First-principles data

The (100) surface plane of MoTa (space group Cmmm) (6.4 Å slab) was studied in DFT-PBE, where its electronic density of states near the Fermi level (within about 0.2 eV) equals 1.740 states/eV per atom.
K3CoF6 (space group Fm-3m) was studied in SevenNet-0 (machine-learned potential), where its V/N equals 16.8 Å³/atom.
When bulk ZrO2 (monoclinic, P21/c) is measured, the smallest direct gap is 5.3 eV (electron energy loss spectroscopy). The (001) surface plane of anatase-type zirconia (8.1 Å slab) was studied in HSE06@PBE, where its calculated lowest direct bandgap equals 5.351 eV.
CN2Ti3 (space group Immm) was studied in DFT (LDA) (remark: doubtful: it includes the strain energy of another functional's geometry), where its enthalpy of formation equals -1.80 eV atom⁻¹.